A two-dimensional (2D) nanosheet of SiSSe (space group P3m1) (thickness of 3 layers) was studied in r2SCAN+D3(BJ), where its average nearest-neighbor distance equals 2.368 Å, its distance between the outermost atomic planes equals 14.76 Å and its average spacing between neighboring layers equals 6.013 Å.
Within DFT (PBEsol), PtSn₄ (space group Ccce) is found to have an average volume per atom of 23.3 Å³/atom. Experimentally, it has a volume of 23.39 Å³/atom (diffraction).
Within MACE-MPA-0 (machine-learned potential), Ti2CO (space group R-3m) is found to have an average volume per atom of 10.1 Å³/atom.
Li₄Ta₃NbO₁₂ (space group R3) was studied in DFT (PBEsol) (remark: doubtful), where its harmonic average of the effective mass of holes over crystal directions equals 3.856 m₀.
A two-dimensional (2D) nanosheet of Hg₂PI (space group R3m) (thickness of 3 layers) was studied in PBE+D3(BJ), where its cleaving energy equals 0.31 J m-2.
Within r2SCAN meta-GGA, the (010) surface of Hf2V2CN3 (space group C2/m) (4.6 Å film) (remark: doubtful: it includes the strain energy of another functional's geometry) is found to have a surface energy of 2.86 J m-2.
Within PBE+D3(BJ), a two-dimensional (2D) nanosheet of Cd₂SbPS₆ (space group Cm) (1 monolayer) is found to have a harmonic average of the effective mass of holes over crystal directions of 0.611 m₀.
wolframite-type ScTaO₄ (001) (space group P2/c) (d_slab = 10.3 Å) was studied in DFT (PBE), where its ionization potential equals 6.71 eV.
Cd₂HgSeTe₂ (11-20) (space group P3m1) (d_slab = 9.0 Å) was studied in PET-OMAD-S (machine-learned potential), where its surface energy equals 0.21 J m-2.
Within DFT (PBE), ordered PbSe₀.₅Te₀.₅ (110) (space group Pmc2₁) (d_slab = 12.7 Å) is found to have an ionization potential of 4.52 eV.
Cobalt on the chromium site (CoCr) (next to 12 Cr and 2 P) in Cr₃P (space group I-4) (4.17% Co-doped) was studied in DFT (PBE), where its lattice parameter a equals 9.083 Å, its c lattice constant equals 4.480 Å and its average bond length at the dopant site (14 nearest neighbors) equals 2.653 Å.
A neutral Se vacancy (site 2 of 6) in Hf3ZrSe6Te2 (space group Pm) (24-atom cell, from the pure elements) was studied in DFT (PBE) (remark: doubtful: it includes the strain energy of another functional's geometry), where its formation energy equals 3.42 eV.
LaMnRuSi2 (space group I-4m2) was studied in WC (remark: doubtful: it includes the strain energy of another functional's geometry), where its E_form equals -0.72 eV per atom.
Within PBE+D3(BJ), Hf4SeS3Te4 (space group P3m1) is found to have a DOS within ~0.4 eV of EF of 0.207 states/eV per atom.
Cobalt on the palladium site (CoPd) in PdCd₃ (space group Pm-3m) (1-in-8 replacement) was studied in r2SCAN meta-GGA, where its DOS within ~0.4 eV of EF equals 0.319 states/eV per atom and its spin polarisation in the vicinity of the Fermi level equals -3.88 %.
Within WC, thortveitite-type Y₂Si₂O₇ (110) (d_slab = 16.1 Å) is found to have an ionization potential of 6.36 eV.